Simulation summary

B2SbAs (Cm), +2% uniaxial strain along [100] / r²SCAN / directional harmonic mean hole mass ⟨1/m$_{h}$*⟩⁻¹ 0.274 m_e / E$_{strain}$ 4.845 meV per atom / longitudinal stress in uniaxial tension (+) or compression (−) 4.884 GPa
C$_{10}$H$_{4}$Cl$_{2}$N$_{2}$S (#2) / GW (G0W0@r²SCAN) / theoretical minimum direct energy gap 3.537 eV
C$_{2}$HgN$_{2}$Se$_{2}$ (#12), pressure: 2 GPa / B1WC / theoretical energy band gap 2.79 eV
Sr2Pt4AgAs3 (P-4m2) / PET-MAD-S 1.6 (machine-learned potential) / formation energy -0.74 eV atom⁻¹
MgPb$_{4}$S$_{5}$ (#166), -1.5% uniaxial deformation along [11$\bar{2}$0], cell otherwise fixed / r²SCAN / E$_{strain}$ 1.767 meV per atom / longitudinal stress in uniaxial tension (+) or compression (−) -1.476 GPa
Y$_{3}$Sc$_{2}$AlN$_{6}$ (#25) / r²SCAN / directional harmonic mean hole mass ⟨1/m$_{h}$*⟩⁻¹ 0.385 m_e
Zr$_{5}$TaGe$_{4}$ (#83), +1% (001) biaxial strain / r²SCAN / E$_{strain}$ 3.233 meV per atom / mean in-plane stress σ$_{∥}$ (positive = tensile) 2.649 GPa
SrIr$_{4}$P$_{3}$ (#123) / MS-PBEl / formation energy -0.61 eV atom⁻¹
Ta$_{3}$Co$_{4}$Ge$_{4}$ (#71) / BEEF-vdW / volume per atom 14.0 Å3/atom
Ba$_{2}$CoOsO$_{6}$ (#139), keeping the Sr$_{2}$CoOsO$_{6}$ lattice / GGA-PBEsol / D(E) averaged from about 0.2 eV below to about 0.2 eV above E$_{F}$ 0.772 states/eV per atom / spin polarization near the Fermi level 23.78 % / G$_{Hill}$ 82.39 GPa / E$_{VRH}$ 218.5 GPa / largest local magnetic moment (spin contribution) 2.521 Bohr magnetons / Poisson's ratio ν$_{H}$ in the Hill approximation 0.326
Ag$_{2}$SnSSe$_{2}$ (#36) / r²SCAN (remark: doubtful: the gap is so narrow that the bands may be inverted) / electron band mass 0.06 m_e
Fe$_{2}$InSi (#123) / MACE-MPA-0 (machine-learned potential) (remark: without LO-TO splitting) / highest Γ-point phonon frequency 285 1/cm
C$_{5}$H$_{8}$F$_{4}$N$_{2}$O (#15), +0.75% (001) biaxial strain / r²SCAN+D3(BJ) / lattice parameter a 10.20 Å / lattice parameter b 10.60 Å / c-axis lattice parameter 6.743 Å / density 1.786 g cm⁻³ / average nearest-neighbor distance 1.228 Å / shortest bond length from N to its first coordination sphere 1.409 Å; vs expt.: C5H8F4N2O (C2/c): a = 10.33, b = 10.607, c = 6.864 Å (93 K, on the paper's own axes)
YRhH$_{6}$ (#166) / r²SCAN / theoretical minimum direct energy gap 2.403 eV
CuBi (#51), -1% (001) biaxial strain / LDA (remark: doubtful) / D(E) averaged from about 0.2 eV below to about 0.2 eV above E$_{F}$ 0.325 states/eV per atom
Fe$_{7}$Pb (#139) / GGA-PBEsol / polycrystalline transverse sound velocity 2.630 km s⁻¹ / θ$_{D}$ from elastic constants 378.6 K